Calculated properties

According to r²SCAN+rVV10, CsCu2AuS2 in C2/m, #12 has a density of 5.41 g/cm^3, an energy above the convex hull of competing phases of 29 meV atom⁻¹ and an atomization energy per atom of 3.74 eV per atom. According to optB86b-vdW, La2RuI2 in R-3m has a density of 6.15 g/cm^3 and an energy above the convex hull of competing phases of 159 meV atom⁻¹. According to DFT-r2SCAN, Nb4PtSiSb2 in I4/mcm, #140 has a density of 9.79 g/cm^3, an energy above the convex hull of competing phases of 147 meV atom⁻¹, an atomization energy per atom of 5.58 eV per atom and a density of states at the Fermi energy of 0.54 per eV per atom. According to DFT-r2SCAN, DyRhSi in Pnma, #62 has a ΔHf of -1.1 eV per atom. At the DFT-r2SCAN level, Ra2Pt2SiP in P21, #4 shows a ΔHf of -1.0 eV per atom. According to DFT-r2SCAN, TlCuF3 in I4/mcm has a cell volume per atom of 14 A^3/atom. At the r²SCAN+rVV10 level, the (103) surface of TiSiSe in Pnma shows an E_surf of 1.2 J/m². At the an estimate of Eu²⁺'s light (r²SCAN+U ΔSCF and a learned potential's force constants) level, RbBF4 in P42/nmc, #137 shows an estimated Eu²⁺ emission bandwidth at 300 K of 190 meV. According to LDA against the same structure, rock-salt YTe in Fm-3m (compare: structure) has a LDA energy relative to the lower-energy structure reported for its trial of 38 meV atom⁻¹. At the VASP (PBEsol) level, Mg- and O-doped GaSb (N_Mg = 10^19 cm⁻³, N_O = 10^17.5 cm⁻³, T_growth = 550 °C, anion share = 0.5) shows a decimal logarithm of the hole number density per cubic centimetre of 19.37, a log10 of the compensating charge density in e/cm³ of 13.61 and a supersaturation expressed as a chemical potential difference of 1.32 eV. At the DFT-r2SCAN level, the neutral point defect V_N in La5Si3N9 in Cmce, #64 (N-rich) shows an energy of formation of 3.8 eV. According to DFT-r2SCAN, the (111) face of Pt2ZrAl in Fm-3m, #225 has a work function of 4.6 eV. At the DFT-HSE06 level, UOTe in P4/nmm, #129 shows a cell volume per atom of 20 A^3/atom. Experimentally, it has a volume of 20.12 Å³/atom (diffraction). At the DFT-PBE level, AuCu (B2) (Cu richness: 0) shows a work-function spread across facets of 76 meV and an average surface stress τ_avg of -0.224 N/m. According to r²SCAN+rVV10, BaSrCu2 in P63mc has a density of 4.49 g/cm^3, an energy above the convex hull of competing phases of 3 meV atom⁻¹, an atomization energy per atom of 3.14 eV per atom and a density of states at the Fermi energy of 0.46 per eV per atom. At the r²SCAN+rVV10 level, the (20-1) face of TlPb2F7 in C2/m, #12 shows an ionization potential of 7.0 eV.